Calculated properties

Q: What does DFT-PBEsol give for Rb3LaBr6 (R-3)?
A: The G_VRH is 3.91 GPa, the VRH-averaged elastic modulus E is 10.53 GPa, the C11 is 19.70 GPa, the C12 is 11.67 GPa, the C13 is 8.22 GPa and the C33 is 12.37 GPa.

Task: estimate the DFT (LDA) result for Cd1 S2 Sc1 (R-3m).
Answer: lowest zone-center optical phonon frequency (negative if imaginary) 68.48 1/cm

Task: estimate the CHGNet 0.3.0 (machine-learned potential) result for C1 Nb2 (P-3m1) (-1.2% uniaxial strain along [0001]).
Answer: lowest zone-center optical phonon frequency (negative if imaginary) 64.90 1/cm

Task: estimate the DFT-r2SCAN result for O2 Ti1 (C2/m) (on the lattice of HfO2).
Answer: calculated bandgap 2.30 eV
In experiments on unstrained O2 Ti1 (anatase, I41/amd), the band gap is 3.2 eV.

Q: What does DFT-r2SCAN give for Hg3 Te5 Zn2 (I-4m2)?
A: The crystallographic density D_x is 6.989 g/cm³, the mean nearest-neighbour (NN) spacing is 2.735 Å, the unit-cell parameter a is 4.504 Å, the cell length c is 32.11 Å and the mean distance d_avg of the 4 nearest atoms from the Zn site is 2.674 Å.

Task: estimate the DFT (LDA) result for monoclinic ZnMoO₄ (+3% uniaxial strain along [001]) (remark: without LO-TO splitting).
Answer: highest-frequency Γ mode without LO–TO splitting 880 1/cm
Experiment gives unstrained ZnMoO4 (P2/c) a highest zone-centre phonon of 878 cm⁻¹ (powder, FT-Raman).

Task: estimate the PET-MAD-S 1.6 (machine-learned potential) result for Sr1 Te1 (P6₃/mmc) (at 1.5 GPa) (remark: without LO-TO splitting).
Answer: highest-frequency Γ mode without LO–TO splitting 172 1/cm

Task: estimate the r²SCAN+rVV10 result for Ba1 Cu2 In1 (R-3m).
Answer: calculated bandgap 0.00 eV

Q: What does LC-ωPBE give for Cs1 Li1 Mn1 Te2 (I-4m2) (remark: not the ground state)?
A: The volume is 32.5 Å3/atom.

Q: What does PET-OMAD-S (machine-learned potential) give for Al2 Ga2 P3 Sb1 (Cmm2)?
A: The heat of formation is -0.34 eV atom⁻¹.

Task: estimate the r²SCAN+D3(BJ) result for HfZrTiSe6 (P312) (at 1.5 GPa).
Answer: volume change -4.084 %

Q: What does DFT-r2SCAN give for Ni2 Ti1 (Cmcm) (remark: without LO-TO splitting)?
A: The highest-frequency Γ mode without LO–TO splitting is 288 1/cm.